DFT-PBEsol gives cubic Cs1 H1 (space group Pm-3m, No. 221) a lattice parameter a of 3.730 angstrom, a ρ_calc of 4.284 g/cm3, an average nearest-neighbor distance of 3.230 angstrom, a shortest H–X distance (X in the first shell) of 3.230 angstrom and a longest H–neighbour distance in the first coordination sphere of 3.230 angstrom. In experiments on it, a = 3.82 Å (powder, 100 K). In experiments on Cs1 H1 (Fm-3m), the density is 3.4 g/cm³ (298 K). DFT-r2SCAN gives ScZrP2 (space group R-3m) (-2.4% uniaxial strain along [0001]) a lattice parameter a of 3.769 angstrom, a lattice parameter c of 17.98 angstrom, a ρ_calc of 4.463 g/cm3, an average nearest-neighbor distance of 2.640 angstrom, a shortest P–X distance (X in the first shell) of 2.638 angstrom and a longest P–neighbour distance in the first coordination sphere of 2.646 angstrom. DFT-r2SCAN predicts that tetragonal Ge1 Ni2 Si1 (space group P4/nmm, No. 129) has a lattice parameter a of 3.200 angstrom, a lattice parameter c of 9.495 angstrom, a ρ_calc of 7.450 g/cm3 and an average nearest-neighbor distance of 2.317 angstrom. DFT-HSE06 gives tetragonal Cr1 K1 Li1 O4 (space group I-4, No. 82) a lattice parameter a of 5.557 angstrom, a lattice parameter c of 8.014 angstrom, a ρ_calc of 2.174 g/cm3, an average nearest-neighbor distance of 1.841 angstrom, a shortest O–X distance (X in the first shell) of 1.630 angstrom and a longest O–neighbour distance in the first coordination sphere of 1.630 angstrom.